DFT results

At the PBE+D3(BJ)-ATM level, 3C-AlN (biaxial ε∥ = +1%, (111) plane) (remark: without LO-TO splitting) shows a highest zone-center phonon frequency of 644 cm-1. Experimentally, AlN (F-43m) has a highest zone-centre phonon of 646 cm⁻¹ (film, infrared spectroscopic ellipsometry).